| compound | symmetry | case | measured | theory | remark | result |
|---|---|---|---|---|---|---|
| Hf1 O8 Zr3 | #111 | -2% biaxial strain in the (110) plane | - | GW (G₀W₀@PBEsol) | - | calculated minimum vertical band gap 5.742 eV |
| rock-salt AgCl | Fm-3m | +2.4% biaxial strain in the (111) plane, other dimensions held | unstrained AgCl (Fm-3m): highest zone-centre phonon = 105 cm⁻¹ (290 K, far-infrared reflection) | MACE-MPA-0 (machine-learned potential) | without LO-TO splitting | maximum zone-center phonon frequency (no LO-TO splitting) 65 cm⁻¹ |
| Ga1 N4 Sc3 | #65 | - | - | PET-OMat-S (machine-learned potential) | - | B$_{0}$ 191 GPa |
| Ba2 La1 O6 Sb1 | #225 | - | - | PBE | - | formation enthalpy -2.6 eV per atom |
| Ti5CN4 | R-3m | - | - | PET-OMat-S (machine-learned potential) | - | volume 10 A^3/atom |
| Nb1 O8 Ta1 Y2 | #5 | - | - | RPBE | - | m$_{e}$* 3.27 mₑ |
| L21 ScCu$_{2}$In | - | - | volume = 16.09 Å³/atom (diffraction) | PBE | - | volume 17 A^3/atom |
| rock-salt GeSe | Fm-3m | - | GeSe (Pnma): volume = 22.57 Å³/atom (diffraction) | PBEsol | - | volume 22 A^3/atom |